Task: estimate the r2SCAN result for W2Ti in P-3m1.
Answer: energy of formation -0.06 eV per atom

Task: estimate the PBEsol result for BeZn2S2Se in P3m1.
Answer: hole mass (harmonic mean over directions) 0.352 m_e, shear modulus (Hill average) 36.59 GPa, Young's modulus (Hill average) 94.83 GPa, elastic constant C11 128.5 GPa and elastic constant C12 51.17 GPa

Experimentally, NbP (I41md) has a resistivity of 73 μΩ cm (300 K). Experimentally, NbP (non-centrosymmetric tetragonal, I41md) has a resistivity of 33 μΩ cm (single crystal, 300 K, electrical transport).
Task: estimate the PBEsol result for NbP in P-6m2.
Answer: lowest optical phonon at the zone centre (negative if imaginary) 342.8 cm⁻¹, resistivity from phonons at 300 K (in the basal plane) 32.93 μΩ cm, resistivity from phonons at 300 K (along c) 16.87 μΩ cm, electron-phonon coupling constant λ 0.126 and electrons' mean free path at 300 K 17.71 nm

Q: What does PBEsol give for hexagonal close-packed Y?
A: The density of states within about 0.2 eV of the Fermi level is 1.947 states/eV per atom, the mean Fermi velocity is 2.589 10⁵ m/s, the Drude plasma energy (mean over directions) is 4.122 eV, the Drude plasma energy (in the basal plane) is 3.477 eV, the Drude plasma energy (along c) is 5.176 eV and the resistivity times mean free path, ρλ (mean over directions) is 9.982 10⁻¹⁶ Ω m².